Simulation summary

cubic magnesium chromite (MgCr₂O₄) (space group #227) by rigid-ion Morse (force field) (remark: not the ground state) → atomic volume 10.6 Å³ per atom [measured: volume = 10.33 Å³/atom (diffraction)]
hexagonal HfReS₂Se₂ (space group #187), neutral Se vacancy, 24-atom cell, from the pure elements by PBE+D3(BJ) → E_form 2.63 eV
Co2GeSi (space group P21), (001) surface, 17.9 Å film by LAK → E_vac − EF 4.51 eV
rhombohedral manganese phosphorus triselenide (MnPSe₃) (space group #148), 2D sheet, 2 layers by LDA (remark: not the ground state) → E_vac − EF 4.97 eV
AlTaO4 (space group I41md) by MACE-MPA-0 (machine-learned potential) → ΔEf -3.07 eV per atom
Sc2AlN3 (space group P-3m1), neutral N vacancy (next to 6 Sc), 24-atom cell, from the pure elements by PBEsol → E_form 4.21 eV
trigonal HfSSe (space group #164), 2D sheet, 2 layers by LDA → calculated band gap 0.51 eV
spinel magnesium gallate (space group #227), neutral Mg antisite on the Ga site, 28-atom cell, from the pure elements by PBE+D3(BJ) (remark: doubtful: it includes the strain energy of another functional's geometry) → E_form 0.57 eV
PbSiGe2 (space group P-4m2) by PBE → atomic volume 27.0 Å³ per atom
NaCl-type aluminum arsenide, (001) slab, 15.8 Å film by PBEsol → surface energy σ 0.51 J/m^2
Co9S8 (space group I4/mmm), neutral Co-on-S antisite (4-fold site), 34-atom cell by LDA → density of states within about 0.4 eV of the Fermi energy 0.538 states/eV per atom, electron spin polarization in an energy window around EF -1.14 %, net spin magnetisation per cell 5.332 μ_B, maximum local spin moment 2.079 μ_B
Y2Sc2In3N7 (space group Imm2) by PBEsol → cell parameter a 3.304 Å, b-axis lattice constant 4.718 Å, length of lattice vector c 22.81 Å, theoretical density 6.634 g/cm^3, ⟨dNN⟩ 2.295 Å, In–neighbour distance averaged over the 6 closest atoms 2.333 Å
α-iron by PBEsol → atomic volume 11.0 Å³ per atom [measured: volume = 11.78 Å³/atom (diffraction)]
Pt2GeSi, (001) film, about 11 Å thick (on the ordered crystal's own axes) by r2SCAN → density of states within about 0.2 eV of the Fermi energy 0.354 states/eV per atom
cubic sodium molybdate (Na₂MoO₄) (space group #227) by r2SCAN → theoretical density 3.670 g/cm^3, ⟨dNN⟩ 1.947 Å, cell parameter a 9.067 Å, Mo–neighbour distance averaged over the 4 closest atoms 1.773 Å [measured: density = 3.6 g/cm³ (cubic, H1_1 type), a = 9.12 Å (spinel)]
rhombohedral GeSi₂Sn (space group #160), (112̄0) slab, 4.1 Å film, hydrogen-capped by HSE06 → calculated band gap 2.77 eV
trigonal GaInSSe (space group #156), 2D sheet, 4 layers by PBE+D3(BJ) → ⟨dNN⟩ 2.510 Å, out-of-plane distance between the outermost atoms 29.17 Å, mean interlayer spacing ⟨d⟩ 8.083 Å
CCsNS, (100)-oriented film, about 8 Å thick, with O for the outermost S by HSE06@PBE → calculated band gap 5.17 eV
tetragonal AsLi₂Mg₂P (space group #115) by LDA → calculated band gap 1.20 eV
monoclinic Al₄As₅Ga (space group #8), (010) slab, 4.0 Å film by HSE06@PBE → calculated Eg^dir 2.760 eV
1T-tin(IV) selenide, 2D sheet, 1 layer by PBE+D3(BJ) → ionisation energy 5.96 eV
trigonal AgAs₂LaZn (space group #156), Pb substituting for Ag, 1 in 6 by BLYP+D3 (remark: doubtful: it includes the strain energy of another functional's geometry) → substitution energy 1.91 eV
chromium dioxide (CrO₂), (001)-oriented film, about 7 Å thick by PBE → maximum local spin moment 2.714 μ_B
Ge2N2O (space group Cmc21), (010) surface, 11.7 Å film by PBEsol → electron affinity (EA) 5.06 eV
half-Heusler MgCuBi (space group F-43m), (110) surface, 11.2 Å film by PBE+D3(BJ) → density of states within about 0.2 eV of the Fermi energy 0.211 states/eV per atom
defect chalcopyrite zinc gallium selenide by PBEsol → calculated band gap 1.45 eV [measured: band gap = 2.2 eV (defect chalcopyrite, 298 K, approximate)]
Sn2S2SeTe, sheet by LAK (remark: doubtful) → electron affinity (EA) 5.05 eV
monoclinic GaMgN₄ScSn (space group #6), Si substituting for N (next to 1 Ga, 2 Mg and 1 Sn), under +3.6% of biaxial strain in the (100) plane (on the ordered crystal's own axes), 1 in 16 by LDA → calculated largest spacing between adjacent energy levels near the Fermi level 0.220 eV, calculated occupied-unoccupied gap 0.036 eV
orthorhombic CsHgSe₃Y (space group #63), (110) slab, 8.1 Å film by r2SCAN → surface energy σ 0.33 J/m^2
monoclinic Al₄CaSi₄Sr (space group #10), In substituting for Al (site 2 of 2), 25% In by PBE → cell parameter a 7.344 Å, b-axis lattice constant 4.261 Å, length of lattice vector c 7.322 Å, avg. dopant–NN distance (4 neighbors) 2.671 Å, change in cell volume per atom 3.718 %
MgCdB4H16 (space group Cmm2) by LDA → directional harmonic mean hole mass ⟨1/mh*⟩⁻¹ 1.907 m0
orthorhombic MoSe₃TeW (space group #26), 2D sheet, 1 layer by PET-MAD-S 1.6+D3(BJ) (machine-learned potential) → ΔEf -0.46 eV per atom